MgNb2O6 [Cmmm]; optB88-vdW (remark: doubtful: it includes the strain energy of another functional's geometry); formation energy per atom: -3.0 eV/atom [experimental value: MgNb2O6 (Pbcn): formation enthalpy -2576 kJ/mol, or -2.966 eV/atom (powder, DSC heat of reaction of MgO with Nb2O5)]
NZr [#225], under 9 GPa pressure; PET-OMat-S (machine-learned potential) (remark: without LO-TO splitting); top zone-centre optical mode: 493 1/cm
H₄O₃Sr [#26], -0.8% biaxial strain parallel to (100); PBE+D3(BJ); lattice parameter along the a axis: 3.692 Å; b-axis length: 6.081 Å; lattice parameter c: 6.576 Å; D_calc: 3.141 g/cm^3; ⟨dNN⟩: 1.196 Å; shortest H–X distance (X in the first shell): 0.975 Å
NaBiF2Br2 [P4mm], +2% biaxial strain in the (001) plane; GGA-PBEsol; average volume per atom: 20 Å³ per atom
2H-Se₂W [#194], -3% biaxial strain parallel to (0001); GFN1-xTB (tight binding); calculated Eg (direct): 1.843 eV [experimental value: unstrained Se2W (2H, P63/mmc): smallest direct gap 1.73 eV]
3C-CSi; r²SCAN (remark: doubtful: it includes the strain energy of another functional's geometry); formation energy per atom: -0.4 eV/atom [experimental value: formation enthalpy -62.7 kJ/mol, or -0.325 eV/atom (3C, 298 K)]
Ag₃Cu₃Sn₂ [#25], under biaxial strain of +1.5% in the (100) plane, other dimensions fixed; LDA; electronic density of states near the Fermi level (within about 0.2 eV): 0.272 states/eV per atom; half-trace of the in-plane stress tensor (compression negative): 3.387 GPa
HgMn3Te4 [P-3m1], spins ferromagnetic; GGA-PBEsol; electronic density of states near the Fermi level (within about 0.4 eV): 0.625 states/eV per atom; spin polarization ratio near the Fermi energy: -0.59 %; maximum atom-resolved spin moment: 3.521 μB
BrMoTe [#216]; SevenNet-l3i5 (machine-learned potential); average volume per atom: 26 Å³ per atom
BC₂N [#25], +1.5% uniaxial deformation along [010]; LDA; strain-induced change in total energy: 3.613 meV per atom; σ (uniaxial, tension positive): 13.11 GPa
CNV₂ [#123]; PET-OMat-S (machine-learned potential) (remark: without LO-TO splitting); top zone-centre optical mode: 632 1/cm
O₃SiZn [#12], uniaxial strain ∥ [010]: +3%, transverse dimensions constant; r²SCAN; calculated VBM–CBM gap: 3.5 eV